With r2SCAN with the gap of HSE06, with independent particles, we obtain for BiRuTa in F4̄3m, #216 an imaginary part of the film's refractive index at 365 nm of 3.30 and a n (film, λ = 365 nm) of 3.75. Calculations on the (101) Be₃P₂Se₂ surface in I4₁/amd, #141 with r2SCAN+rVV10 yield an electron work function of 5.4 eV. With r2SCAN+rVV10, we obtain for SnCd₃ in Pm3̄m, #221 a ΔHf of 0.1 eV atom⁻¹. Calculations on AlScBiTe₃ in P3̄m1, #164 with r2SCAN+D4 yield a ΔHf of -0.8 eV atom⁻¹. Calculations on Te7S in P3221 (temperature: 600, bands: hse06, carriers: electrons, doping: 19) with AMSET without the carriers' screening of phonons (r2SCAN's bands fitted to HSE06's, with spin-orbit coupling) yield an n-type Seebeck coefficient S (10¹⁹ cm⁻³, 600 K, AMSET) of -248 uV/K. With HSE06, we obtain for WScB₄ in Pbam, #55 a V/N of 10 Å^3/atom. Calculations on dititanium nitride in Pbcn, #60 with PBEsol yield a ΔHf of -1.4 eV atom⁻¹. Experimentally, Ti2N (P42/mnm) has a formation enthalpy of -397.4 kJ/mol (handbook value quoted as experimental). With Boltzmann equation in r2SCAN+U, with Mg's mass set to 58.7, we obtain for Pt₂NiMgO₆ in R3, #146 (temperature: 300, mass of: Mg, mass: 58.7) (remark: without scattering by spins) a r2SCAN+U phonon thermal conductivity in the b direction at room temperature from the Boltzmann transport equation with one element's atomic mass changed of 23.19 W/m-K and a lattice thermal conductivity along the c axis at room temperature (BTE, r2SCAN+U, one element's mass altered) of 13.74 W/m-K. With r2SCAN, we obtain for Al₅BO₅ in P3, #143 a net magnetization of 0.0 μB/atom. With r2SCAN, we obtain for MnTa₂B₂ in P4/mbm, #127 a V/N of 11 Å^3/atom. With HSE06, we obtain for Sn₅AuAg₂P₆ in I4̄2m, #121 a computed lowest direct bandgap of 0.98 eV. With MPB, on r2SCAN with the gap of HSE06, we obtain for LaNb7O19 in P321 a smallest distance between the centers of two waveguides for 633 nm light of 792 nm. With r2SCAN, we obtain for CaLaC4 in P4/mmm a ΔHf of -0.2 eV atom⁻¹. With HSE06, we obtain for zinc metagermanate in Pca2₁, #29 a computed band gap of 3.8 eV. With r2SCAN, we obtain for AuLuGe in F4̄3m, #216 a bulk modulus B0 of 101 GPa. Calculations on Pb₂Nd₂Ca₄CO in P4/mmm, #123 with revTPSS (remark: 4f moments left out) yield a net magnetization of 0.0 μB/atom. Calculations on Pb₂Ba₅Na₄Sb₄ in P3̄m1, #164 with optB86b-vdW yield a ρ of 5.38 g cm⁻³, a decomposition energy (negative if stable) of 40 meV per atom and a D(EF) of 0.04 per eV per atom. Calculations on tetragonal perovskite barium titanate with r2SCAN+rVV10 yield a ΔHf of -3.5 eV atom⁻¹. When it is measured, the formation enthalpy is -394.8 kcal/mol. With a learned potential, on a structure that the potential relaxed and DFT didn't, we obtain for NiNb₂ in Fd3̄m, #227 a MLIP-relaxed volume (no DFT relaxation) of 15.62 Å^3/atom, a formation energy from a machine-learning potential on its own relaxed structure without DFT relaxation of -0.005 eV atom⁻¹ and a MLIP energy above competing phases (MLIP-relaxed structure, no DFT relaxation) of 146 meV per atom. Calculations on PtIr₂TaY₂Sb₃ in I4̄m2, #119 with r2SCAN yield a modulus of rigidity of 64 GPa and a Young's modulus E of 165 GPa. Calculations on Al₃Zn₅Li₃ in P3m1, #156 with r2SCAN yield a bulk modulus B0 of 60 GPa. Calculations on CuIrO2 in R-3m (temperature: 300) with r2SCAN yield a max. principal κL (300 K, BTE, r2SCAN) of 86.65 W/m-K, an isotopically pure average lattice thermal conductivity at room temperature (r2SCAN, BTE) of 81.68 W/m-K, a r2SCAN BTE 4ph share of heat-carrying phonon scattering at room temperature of 15.2 %, a MFP below which phonons contribute 50% of κ_lat at room temperature (r²SCAN, BTE) of 139.2 nm, a r2SCAN-BTE κl ∥ a at room temperature of 86.65 W/m-K and a lattice thermal conductivity along the b axis at room temperature (BTE, r2SCAN) of 86.65 W/m-K. Calculations on Fe₂SrS₃ in Pmc2₁, #26 with r2SCAN yield a max. atomic moment of 3.08 μ_B, a μ_0M_s of 0.00 T and a FM stabilisation energy against the most favourable competing order of -214 meV per magnetic atom. With r2SCAN, we obtain for Mg₃K₆H₄F₈ in I4̄m2, #119 an ion-clamped dielectric constant (r²SCAN) of 2.21.